DFT results

When alpha-SrCN2 [Pnma] is calculated with r2SCAN meta-GGA, the calculated largest Eg near the Fermi energy is 4.013 eV and the calculated ε(lowest unoccupied) − ε(highest occupied) is 4.013 eV.
We ran r2SCAN meta-GGA on a neutral Zn-on-W antisite (site 1 of 3) in MgZn3W4O16 [P2] (24-atom cell) and found that its calculated largest Eg near the Fermi energy is 2.309 eV and its calculated ε(lowest unoccupied) − ε(highest occupied) is 0.000 eV.
We ran DD-PBE0 on Sb replacing Mg (Sb_Mg) (site 2 of 2) in monoclinic Mg2ZnS3 [Cc] (1 in 12) and found that its calculated largest Eg near the Fermi energy is 1.802 eV, its calculated ε(lowest unoccupied) − ε(highest occupied) is 1.802 eV, its total magnetization of the cell is 1 Bohr magnetons and its maximum local spin moment is 0.335 Bohr magnetons.
We ran B1WC on CuZrI6 [C2] and found that its calculated largest Eg near the Fermi energy is 1.426 eV, its calculated ε(lowest unoccupied) − ε(highest occupied) is 1.035 eV and its maximum local spin moment is 0.326 Bohr magnetons.
When α-germanium(II) telluride is calculated with HSE06 hybrid DFT, the calculated largest Eg near the Fermi energy is 0.772 eV and the calculated ε(lowest unoccupied) − ε(highest occupied) is 0.772 eV. When it is measured, the optical gap is 0.8 eV (crystalline, approximate absorption edge, probably Burstein-shifted above the true gap).
We ran LC-ωPBE on S substituting for O (site 1 of 5) in Ba2TiSnO6 [Pmm2] (1 in 24) and found that its calculated largest Eg near the Fermi energy is 8.152 eV and its calculated ε(lowest unoccupied) − ε(highest occupied) is 8.152 eV.
We ran HLE17 on a neutral native S interstitial (S_i) in monoclinic Hf3ZrS6Se2 [Pm] (24-atom cell) and found that its calculated largest Eg near the Fermi energy is 1.121 eV and its calculated ε(lowest unoccupied) − ε(highest occupied) is 1.121 eV.
We ran HSE06 hybrid DFT on AuCuIn2Te4 [I-42m] and found that its calculated largest Eg near the Fermi energy is 0.449 eV and its calculated ε(lowest unoccupied) − ε(highest occupied) is 0.449 eV.
When a neutral O interstitial in CaCdI4 [C2/m] (36-atom cell) is calculated with rVV10, the calculated largest Eg near the Fermi energy is 1.777 eV and the calculated ε(lowest unoccupied) − ε(highest occupied) is 1.777 eV.
When Cs replacing Fr (Cs_Fr) in rhombohedral Fr2HCl [R-3m] (1 in 14) is calculated with DFT-LDA, the calculated largest Eg near the Fermi energy is 2.407 eV and the calculated ε(lowest unoccupied) − ε(highest occupied) is 2.407 eV.
We ran HSE06 hybrid DFT on a neutral S vacancy (V_S) in a sheet of Pt2STe3 (36-atom cell) (remark: doubtful) and found that its calculated largest Eg near the Fermi energy is 0.271 eV and its calculated ε(lowest unoccupied) − ε(highest occupied) is 0.271 eV.
We ran HSE06 hybrid DFT on Cd replacing Hg (Cd_Hg) (site 3 of 4) in triclinic Mg2Hg4Se3Te3 [P1] (1 in 12) and found that its calculated largest Eg near the Fermi energy is 0.584 eV and its calculated ε(lowest unoccupied) − ε(highest occupied) is 0.584 eV.
We ran HSE06 hybrid DFT on Ag replacing Pt (Ag_Pt) in orthorhombic Ti2Pt2InBi [Fdd2] (1 in 8) (remark: doubtful) and found that its calculated largest Eg near the Fermi energy is 0.661 eV.
We ran r2SCAN meta-GGA on V substituting for Ge in GeO2 [I4/m] (8.33% V) and found that its calculated largest Eg near the Fermi energy is 1.376 eV and its calculated ε(lowest unoccupied) − ε(highest occupied) is 1.035 eV. In the lab, undoped GeO2 (rutile, P42/mnm) shows a band gap of 4.68 eV (10 K, optical absorption).
We ran r²SCANh on Rb4K2Fe2O5 [Cm] and found that its calculated largest Eg near the Fermi energy is 2.563 eV, its calculated ε(lowest unoccupied) − ε(highest occupied) is 2.563 eV and its maximum local spin moment is 3.359 Bohr magnetons.
We ran HSE06 hybrid DFT on neutral Cu at an interstitial site (Cu_i) in rhombohedral K4CdBr6 [R-3c] (44-atom cell) and found that its calculated largest Eg near the Fermi energy is 2.682 eV, its calculated ε(lowest unoccupied) − ε(highest occupied) is 0.814 eV, its total magnetization of the cell is 1 Bohr magnetons and its maximum local spin moment is 0.311 Bohr magnetons.
We ran rVV10 on tetragonal AgCd2AlTe4 [I-42m] and found that its calculated largest Eg near the Fermi energy is 0.704 eV and its calculated ε(lowest unoccupied) − ε(highest occupied) is 0.704 eV.
When K2MnGeF6 [R-3] is calculated with optPBE-vdW, the calculated largest Eg near the Fermi energy is 1.971 eV and the calculated ε(lowest unoccupied) − ε(highest occupied) is 1.971 eV.
When monoclinic AgCuIn2Se2Te2 [C2] is calculated with HSE06 hybrid DFT, the calculated largest Eg near the Fermi energy is 0.843 eV and the calculated ε(lowest unoccupied) − ε(highest occupied) is 0.843 eV.
We ran B1WC on Cl replacing S (Cl_S) (3-fold site) in marrite (AgPbAsS3) (1 in 12) (remark: doubtful: a missing or small moment may come from starting with too little spin, or none) and found that its calculated largest Eg near the Fermi energy is 0.391 eV, its calculated ε(lowest unoccupied) − ε(highest occupied) is 0.000 eV, its total magnetization of the cell is 0.000 Bohr magnetons and its maximum local spin moment is 0.000 Bohr magnetons.
We ran r²SCAN+rVV10 on a neutral native As interstitial (As_i) in monoclinic K2PtAs2 [C2/c] (30-atom cell) (remark: doubtful: the cell isn't fully relaxed) and found that its calculated largest Eg near the Fermi energy is 0.223 eV and its calculated ε(lowest unoccupied) − ε(highest occupied) is 0.000 eV.
When Zr replacing Ti (Zr_Ti) in monoclinic TiC2O6 [P21/c] (1 in 4) is calculated with GW (G0W0@r²SCAN), the calculated largest Eg near the Fermi energy is 4.244 eV and the calculated ε(lowest unoccupied) − ε(highest occupied) is 4.244 eV.
When orthorhombic ScAuO3 [Cmmm] is calculated with DFT-LDA, the calculated largest Eg near the Fermi energy is 0.680 eV and the calculated ε(lowest unoccupied) − ε(highest occupied) is 0.680 eV.
We ran BLYP on β-B3Si and found that its calculated largest Eg near the Fermi energy is 1.541 eV and its calculated ε(lowest unoccupied) − ε(highest occupied) is 1.541 eV. In the lab, it shows a band gap of 2.0 eV (diffuse reflectance).
When tetragonal CaSn2S3 [I4/mmm] is calculated with HSE06 hybrid DFT, the calculated largest Eg near the Fermi energy is 0.566 eV and the calculated ε(lowest unoccupied) − ε(highest occupied) is 0.566 eV.
When a neutral Se vacancy (site 1 of 2) in In2SeS [P63mc] (48-atom cell) is calculated with HSE06+D3(BJ), the calculated largest Eg near the Fermi energy is 1.198 eV and the calculated ε(lowest unoccupied) − ε(highest occupied) is 1.198 eV.
When monoclinic CaMg5Se6 [C2/m] is calculated with BEEF-vdW, the calculated largest Eg near the Fermi energy is 2.296 eV and the calculated ε(lowest unoccupied) − ε(highest occupied) is 2.296 eV.
When a neutral Ca vacancy (V_Ca) in tetragonal Ca2LaAgF8 [I4/mmm] (24-atom cell) is calculated with HSE06 hybrid DFT, the calculated largest Eg near the Fermi energy is 4.413 eV, the calculated ε(lowest unoccupied) − ε(highest occupied) is 2.751 eV, the total magnetization of the cell is 2 Bohr magnetons and the maximum local spin moment is 0.665 Bohr magnetons.
We ran r²SCAN0 on Cd2HgS2Se [I-4m2] and found that its calculated largest Eg near the Fermi energy is 2.280 eV and its calculated ε(lowest unoccupied) − ε(highest occupied) is 2.280 eV.
We ran GW (G0W0@r²SCAN) on trigonal CsScHgF6 [P312] and found that its calculated largest Eg near the Fermi energy is 6.976 eV and its calculated ε(lowest unoccupied) − ε(highest occupied) is 6.976 eV.
We ran DFT-LDA on Sc replacing Ca (Sc_Ca) in rhombohedral CaSnO3 (calcium metastannate) [R-3] (1 in 14) and found that its calculated largest Eg near the Fermi energy is 2.898 eV and its calculated ε(lowest unoccupied) − ε(highest occupied) is 0.000 eV. Experiment gives undoped CaSnO3 (R-3) a band gap of 4.4 eV (powder, optical absorption).
We ran DSH on Po substituting for S in In2S2Se [I41md] (1 in 16) and found that its calculated largest Eg near the Fermi energy is 3.176 eV and its calculated ε(lowest unoccupied) − ε(highest occupied) is 3.176 eV.